DFT results

| Compound | Symmetry | System | Method | Remark | Result | experimental value |
|---|---|---|---|---|---|---|
| Ca2PbBiMn5AlO16 | Pm | - | r²SCAN+U+rVV10 | - | heat of formation -2.20 eV per atom | - |
| Cs16Ag7Bi8InBr48 | Fm-3m | - | HSEsol | - | computed band gap with SOC 0.94 eV; volumetric mass density 4.94 g/cm^3; E_hull (compound itself excluded from the hull) 14 meV/atom | - |
| W3SbSe5 | Cm | - | r²SCAN+rVV10 | - | bulk modulus K 58 GPa | - |
| GdAl | Pbcm | (001) surface | r2SCAN | - | surface energy per unit area 1.13 J m⁻² | - |
| (COS)2(CO2)9 | Pc | - | r²SCAN+rVV10 | - | atomic volume 14.9 Å³/atom | - |
| MgNiSiO4 | Imma | - | r²SCAN+U | - | atomic volume 9.3 Å³/atom | - |
| Li3VO4 | Pmn21 | (010) surface | r²SCAN+rVV10 | - | E_vac − E_VBM 6.53 eV | - |
| SmPd2Pb | P6_3/mmc | - | r2SCAN | - | volumetric mass density 11.04 g/cm^3; E_hull (compound itself excluded from the hull) 10 meV/atom; total DOS at the Fermi energy 0.49 per eV per atom | - |
| In2BiSb | I-42d | - | r²SCAN+rVV10 | - | bulk modulus K 42 GPa | - |
| Gd7HfV7SiO32 | Fmm2 | - | HSE06 | the magnetic order is undecided | total magnetic moment per atom 0.15 μB per atom | - |
| Li3GdN2 (111) surface | Ia-3 | - | r2SCAN | - | surface energy per unit area 0.98 J m⁻² | - |
| Ti4Nb2CdB10S2 | P-6m2 | - | r2SCAN | - | mean surface energy of the equilibrium morphology 0.53 J m⁻²; proportion of the equilibrium particle surface occupied by the dominant facet type 86 %; degree of flatness of the equilibrium particle shape 12.48; elongation ratio of the Wulff shape 1; Wulff crystal sphericity 0.39 | - |
| Li4BaSrCaSi2N6 (112) surface | C2 | - | r2SCAN | - | surface energy per unit area 0.81 J m⁻² | - |
| PtP2 | Pnnm | - | r2SCAN | - | atomic volume 16.1 Å³/atom | PtP2 (Pa-3): volume = 15.40 Å³/atom (diffraction) |
| NaBC | Cmce | - | r2SCAN | - | volumetric mass density 2.47 g/cm^3; E_hull (compound itself excluded from the hull) 84 meV/atom; cohesive energy Ec 5.02 eV per atom | - |
| Cs2Ni5Al2O6(AsO4)2 | P-1 | - | r²SCAN+U+rVV10 | - | volumetric mass density 5.01 g/cm^3; E_hull (compound itself excluded from the hull) 19 meV/atom | - |